1. Mg2N3Ta in C2/c, monoclinic, +0.75% uniaxial deformation along [010]: MACE-MPA-0 (machine-learned potential) V/N 12.5 Å3/atom
2. As2Ru2SeTe in P-1, triclinic, P = 4 GPa: HSE06 lattice constant a 6.139 Å, length of lattice vector b 6.151 Å, unit-cell edge length c 6.218 Å, D_calc 8.603 g cm⁻³, mean nearest-neighbor separation 2.438 Å, shortest Ru nearest-neighbour distance 2.369 Å
3. Ca2CuO3 in Immm, orthorhombic, P = 20 GPa: HSE06 average DOS within approximately ±0.2 eV of the Fermi level 0.081 states/eV per atom
4. AlBi2FeO6 in P4/mmm, tetragonal: OFR2 computed E_gap 0.00 eV
5. Ba2HgP2 in Cmc21, orthorhombic: PBEsol reciprocal of the direction-averaged inverse hole effective mass 0.280 m0
6. Ge2HfSi2Zr3 in Pm, monoclinic: PBEsol average DOS within approximately ±0.2 eV of the Fermi level 0.253 states/eV per atom
7. C6H2B2Cl2O4 in P-1: r2SCAN+D3(BJ) lattice constant a 4.372 Å, length of lattice vector b 6.744 Å, unit-cell edge length c 7.474 Å, D_calc 1.871 g cm⁻³, mean nearest-neighbor separation 1.348 Å, shortest B nearest-neighbour distance 1.379 Å [lab value: a = 4.411, b = 6.761, c = 7.515 Å (100 K, diffraction, on the paper's own axes)]
8. AuCu3 in I4/mmm, tetragonal, +3% uniaxial deformation along [001]: r²SCAN lattice constant a 3.698 Å, unit-cell edge length c 7.693 Å, D_calc 12.24 g cm⁻³, mean nearest-neighbor separation 2.615 Å, shortest Cu nearest-neighbour distance 2.615 Å, maximum first-shell Cu–neighbour separation r_max 2.668 Å
9. Fe3RuTa4 in P4/mmm, tetragonal: PET-OMat-S (machine-learned potential) bulk modulus 218 GPa
10. NaCdVO4 in Cmcm: PBE+U heat of formation -2.13 eV/atom
11. α-Al2O4Sr, -1.5% biaxial strain parallel to (010): PBEsol median optical excitation energy 10.66 eV, elastic strain energy 3.114 meV/atom, average in-plane stress (tensile positive) -2.255 GPa
12. Ge4Ni4Y3 in Immm, orthorhombic: PBEsol V/N 16.3 Å3/atom
13. CsCl-type MgO, P = 12 GPa: AFQMC V/N 8.5 Å3/atom [lab value: MgO (Fm-3m) at ambient pressure: volume = 9.34 Å³/atom (diffraction)]
14. Ga2STe in P-3m1, trigonal, +1.6% uniaxial deformation along [1-100]: BEEF-vdW V/N 28.9 Å3/atom
15. Ge4MnNi3Sc2 in P-4m2, tetragonal, using the Y2Ni3MnGe4 cell parameters: PBEsol (remark: doubtful) net magnetic moment μ 0.24 μ_B/atom
16. CoPd2Si4Ti2 in P-3m1, trigonal: r²SCAN D_calc 5.745 g cm⁻³, mean nearest-neighbor separation 2.413 Å, lattice constant a 4.025 Å, unit-cell edge length c 9.885 Å, ⟨dNN⟩ (Pd site, 8-fold coordination) 2.499 Å